Computed values

Q: What does DFT (PBEsol) give for NbTi3C4 in Pmmm?
A: The mean density of states in a window of roughly ±0.2 eV centred on E_F is 0.250 states/eV per atom, the G_VRH is 204.3 GPa, the E_Hill is 493.7 GPa, the ν_H is 0.208, the longitudinal wave speed c_L in a polycrystal is 9.784 km/s and the v_t (polycrystal) is 5.939 km/s.
As measured, Ti0.75Nb0.25C (alloy, Fm-3m) has a Young's modulus of 497 GPa (nanoindentation).

Q: What does hybrid DFT (HSE06) give for Ag4NiAu in P4/mmm, #123?
A: The calculated VBM–CBM gap is 0.0 eV.

Q: What does PBE0+SOC give for Cd2AlBiO6 in R3, #146?
A: The lowest zone-centre optic mode frequency (negative when imaginary) is 86.25 1/cm.

Q: What does hybrid DFT (HSE06) give for Pd6InSn in Fm-3m, #225?
A: The calculated VBM–CBM gap is 0.0 eV.

Q: What does MS1 give for VMoNi10 in P-1, #2 (remark: doubtful: it includes the strain energy of another functional's geometry)?
A: The enthalpy of mixing ΔH_mix from the C2/m end members VNi5 and MoNi5 is 0.984 meV per atom.

Q: What does TPSS give for SnCu in Cmcm?
A: The enthalpy of formation is 0.0 eV/atom.

Task: estimate the PET-OMat-S+D3(BJ) (machine-learned potential) result for tetragonal rutile SnO2 (uniaxial strain ε = -1.2% along [100]).
Answer: strain-induced change in total energy 0.419 meV per atom and σ (uniaxial, tension positive) -1.178 GPa

Q: What does hybrid DFT (HSE06) give for ordered Sn0.5Ge0.25Si0.25 in Pmm2, #25 (biaxially strained by +0.75% in the (001) plane)?
A: The volume per atom is 28 Å^3/atom.

Task: estimate the hybrid DFT (HSE06) result for TiRu2AgAl2 in Cmmm (remark: without LO-TO splitting).
Answer: top zone-centre optical mode 339 1/cm

Task: estimate the DFT (PBEsol) result for ordered Mg0.4Cd0.2Zn0.4S in I-4m2, #119 (biaxially strained by +3% in the (001) plane).
Answer: total (electronic + ionic) dielectric constant 8

Q: What does DFT (r2SCAN) give for W2Nb in Cmcm, #63 (biaxially strained by +2.4% in the (100) plane)?
A: The lowest zone-centre optic mode frequency (negative when imaginary) is 121.3 1/cm.

Task: estimate the GLLB-SC result for Cs2O in Fm-3m (on the lattice of Rb2O).
Answer: calculated smallest valence-to-conduction band gap at the same k-point 4.830 eV
As measured, unstrained Cs2O (R-3m) has a smallest direct gap of 2.2 eV (powder, 4.2 K, optical absorption).

Q: What does DFT (r2SCAN) give for Sc4Ag4Al3Ga in Imm2?
A: The volume per atom is 19 Å^3/atom.

Task: estimate the DFT (r2SCAN) result for ZnTl2Cl2 in I4/mmm, #139.
Answer: average high-frequency dielectric constant 4.239 and static refractive index n(0) averaged over directions 2.059

Q: What does SevenNet-l3i5+D3(BJ) (machine-learned potential) give for CaZr2TeO8 in Cmmm, #65?
A: The G_VRH is 72.27 GPa, the E_Hill is 189.8 GPa, the ν_H is 0.313, the longitudinal wave speed c_L in a polycrystal is 7.242 km/s, the v_t (polycrystal) is 3.779 km/s and the Debye temperature derived from elastic moduli is 534.3 K.

Task: estimate the MN15 result for ordered AlAs0.8Sb0.2 in Imm2, #44.
Answer: calculated VBM–CBM gap 2.8 eV

Q: What does DFT (r2SCAN) give for PtPd2Cu in P4/mmm, #123?
A: The a-axis lattice constant is 3.856 Å, the cell parameter along the c axis is 3.827 Å, the density is 13.76 g/cm3 and the average nearest-neighbor distance is 2.716 Å.

Q: What does hybrid DFT (HSE06) give for Na3AuC4N4 in R3c?
A: The lowest zone-centre optic mode frequency (negative when imaginary) is 25.54 1/cm.

Q: What does hybrid DFT (HSE06) give for Sc2S2Se in Immm, #71 (uniaxial strain ε = -1% along [001])?
A: The calculated smallest valence-to-conduction band gap at the same k-point is 2.577 eV.

Task: estimate the PET-OMat-S (machine-learned potential) result for Zr3NbPd4Ga4 in Cm.
Answer: compression modulus 133 GPa

Q: What does EAM (force field) give for Au3Cu5 in Cmmm, #65 (biaxially strained by +2.4% in the (001) plane)?
A: The volume per atom is 14 Å^3/atom.

Task: estimate the TM result for ordered NaAl0.5Ga0.5Se2 in I-42m, #121.
Answer: volume per atom 22 Å^3/atom

Task: estimate the r2SCAN-L result for YRu2P2 in I4/mmm (on the lattice of ScRu2P2).
Answer: mean density of states in a window of roughly ±0.2 eV centred on E_F 0.367 states/eV per atom

Q: What does hybrid DFT (HSE06) give for SrHfV2O8 in C2/m (+0.75% uniaxial strain along [001])?
A: The calculated VBM–CBM gap is 4.6 eV.